DFT results

Within BEEF-vdW, N substituting for H (N<sub>H</sub>) in H<sub>3</sub>LiNi (space group Pm-3m) (on 1 of 24 sublattice sites) (remark: doubtful) is found to have a substitution energy of 1.9 eV.
Within HISS, a (110)-oriented surface of CoFe<sub>3</sub>Pt<sub>4</sub> (space group P4/mmm) (3.8 Å slab) (remark: doubtful: it includes the strain energy of another functional's geometry) is found to have a surface energy γ of 1.9 J m-2.
Within HSE06, a (10-11)-oriented surface of O<sub>6</sub>Ru<sub>2</sub>Sr (space group P-31m) (6.8 Å slab) is found to have a theoretical band gap of 0.6 eV. As measured, bulk O6Ru2Sr (P-31m) has a band gap of 0.4 eV (single crystal, 10 K, Ru L3 RIXS).
Ti3Ru (space group Fm-3m) was studied in PBEsol+DMFT, where its largest long-lived d-shell local moment in the paramagnetic state equals 0.706 μ_B, its maximum short-time (τ = 0) d-shell moment equals 1.778 μ_B and its mass enhancement m*/m equals 1.406.
Within HSE06, a (11-20)-oriented surface of F<sub>6</sub>LiPdRb (space group P312) (10.5 Å slab) is found to have a theoretical band gap of 0.9 eV.
ordered BiSbSe<sub>1.5</sub>Te<sub>1.5</sub> (space group P2/m) was studied in r2SCAN+D3(BJ), where its formation energy from the elements equals -0.3 eV/atom.
Within optB88-vdW, a (100)-oriented surface of IrNb<sub>2</sub>Si<sub>2</sub> (space group P4/mbm) (12.2 Å slab) is found to have a vacuum work function of 4.5 eV.
Within LDA, a (110)-oriented surface of OScTi (space group P4/nmm) (4.4 Å slab) (remark: doubtful: it includes the strain energy of another functional's geometry) is found to have a surface energy γ of 1.7 J m-2.
Within rVV10, a sheet of ReSeTe (space group P-1) (2 layers) is found to have an E<sub>vac</sub> − E<sub>CBM</sub> of 4.1 eV.
A (11-20)-oriented slab of FeO<sub>2</sub>Pt (thickness ≈ 8 Å, indices referred to the ordered cell, Cr substituted for the outermost Fe) was studied in BEEF-vdW, where its vacuum work function equals 4.5 eV.
GeRu<sub>2</sub>Ta (space group I4/mmm) was studied in r2SCAN+SOC, where its volume equals 15 A^3/atom.
C<sub>2</sub>Co<sub>2</sub>Cr<sub>3</sub>FeY<sub>2</sub> (space group Fmmm) was studied in PBEsol (remark: not the ground state), where its density ρ equals 7.203 g/cc, its average nearest-neighbor distance equals 2.126 Å, its cell length a equals 7.776 Å, its lattice constant b equals 7.906 Å, its c lattice constant equals 7.973 Å and its mean Fe–neighbor distance (2 nearest neighbors) equals 1.941 Å.
Within LDA, a neutral vacancy on the Ti sublattice (V<sub>Ti</sub>) in Al<sub>16</sub>Ni<sub>7</sub>Ti<sub>6</sub> (space group Fm-3m) (supercell of 29 atoms) is found to have a mean density of states in a window of roughly ±0.4 eV centred on E<sub>F</sub> of 0.503 states/eV per atom.
Within PBEsol, a neutral Zn-on-Cr antisite (Zn<sub>Cr</sub>) in AgCr<sub>4</sub>S<sub>8</sub>Zn (space group I-4m2) (supercell of 28 atoms) is found to have a mean density of states in a window of roughly ±0.4 eV centred on E<sub>F</sub> of 0.407 states/eV per atom, a spin polarization ratio near the Fermi energy of 81.36 %, a M<sub>tot</sub> per cell of 18.02 μ_B and a highest spin moment of any atom of 2.615 μ_B.
Within WC, Zr substituting for La (Zr<sub>La</sub>) in FeLaRuSi<sub>2</sub> (space group I-4m2) (on 1 of 5 sublattice sites) (remark: doubtful: it includes the strain energy of another functional's geometry) is found to have a substitution energy of 0.6 eV.
Within TASK, a (100)-oriented surface of AgFRaS (space group P4/nmm) (8.6 Å slab) is found to have a theoretical band gap of 2.7 eV.
TaN (space group P63/mmc) was studied in HSE12s, where its volume equals 10 A^3/atom. As measured, it has a volume of 9.89 Å³/atom (diffraction).
Within r²SCAN, Ni substituting for Pt (Ni<sub>Pt</sub>) in AlGaPt<sub>2</sub>Sr (space group I-4m2) (on 1 of 10 sublattice sites) is found to have a cell length a of 4.221 Å, a c lattice constant of 11.05 Å, a mean distance between the dopant and its 5 nearest neighbours of 2.481 Å and a lattice volume change on a per-atom basis of -1.182 %.
A (100)-oriented surface of Pt<sub>5</sub>W (space group Cmmm) (3.9 Å slab) was studied in HISS (remark: doubtful: it includes the strain energy of another functional's geometry), where its surface energy γ equals 2.2 J m-2.
AgAl<sub>2</sub>Au<sub>2</sub>Ca (space group P-3m1) was studied in MACE-MPA-0 (machine-learned potential), where its lowest q = 0 optical phonon frequency ν<sub>opt</sub> (minus sign if imaginary) equals 61.68 1/cm.
Within r2SCAN+D3(BJ), Si substituting for P (site 4 of 4) in In3Al3P4As2 (space group P3m1) (1 in 12) (remark: doubtful) is found to have a M<sub>tot</sub> per cell of 0.000 μ_B and a highest spin moment of any atom of 0.000 μ_B.
A neutral Se vacancy (4-fold site) in Cu2HfSSe2 (space group P-1) (24-atom cell, from the pure elements) was studied in AM05 (remark: doubtful: it includes the strain energy of another functional's geometry), where its ΔE<sub>f</sub> equals 3.2 eV.
Within HSE06, orthorhombic perovskite NaO<sub>3</sub>Os is found to have a mean density of states in a window of roughly ±0.4 eV centred on E<sub>F</sub> of 0.446 states/eV per atom.
Within PBEsol, the (010) surface of MgCdSSe (space group Pm) (10.4 Å film) is found to have a surface energy γ of 0.5 J m-2.